DFT results

Nd2NiO4 (I4/mmm) by PBEsol+SOC => density of states within about 0.2 eV of the Fermi level 1.605 states/eV per atom, largest spin moment on one atom 2.628 μB, largest orbital moment on one atom, in size 2.085 μB; vs lab value: Nd2NiO4 (low-temperature tetragonal (LTT) Ruddlesden-Popper, P42/ncm): ordered moment 3.2 μB (powder, for Nd, 1.5 K, earlier experiment)
TiW2Mo4Al (R3m), +2% uniaxial strain along [0001], other dimensions held by r²SCAN => theoretical band gap 0.00 eV
K4Ta3NbO12 (Im-3m) by HSE => theoretical band gap 3.31 eV
TlCu7O4 (C2/m) by AM05 => hole mass (harmonic mean over directions) 0.546 m_e
FeCo9Pt2 (P3m1), (11-20) biaxial strain, ε = +2% by GGA-PBEsol => volume 11.8 Å³ per atom
VSn3S4Te4 (C2) by GGA-PBEsol => formation energy -0.33 eV per atom
KReF6 (Fm-3m) by GGA-PBEsol => volume 22.9 Å³ per atom
MoAu3 (R-3m) by GGA-PBEsol => elastic constant C33 280.4 GPa, elastic constant C44 39.21 GPa, Poisson's ratio (Hill average) 0.427, longitudinal speed of sound in a polycrystal 3.720 km/s, transverse speed of sound in a polycrystal 1.329 km/s, elastic Debye temperature 176.6 K
Au3Cu (Pmmn) by r²SCAN => bulk modulus 153 GPa
Y4Zn3In (R-3m), (11-20) biaxial strain, ε = -1% by r²SCAN => density of states within about 0.2 eV of the Fermi level 0.777 states/eV per atom, energy relative to the unstrained cell 2.252 meV/atom, mean in-plane stress, positive in tension -1.439 GPa
ZrGeO4 (Cmmm) by mBJ => hole mass (harmonic mean over directions) 1.982 m_e
TiRuPt2Si5 (P3m1) by LDA => density of states within about 0.2 eV of the Fermi level 0.368 states/eV per atom